C10H16Ag2Br4N4 (P21/c): calculated and measured properties

Volume. Calculations give 12.14 Å³/atom with r2SCAN+rVV10. In the lab it is 12.67 Å³/atom (291 K, diffraction).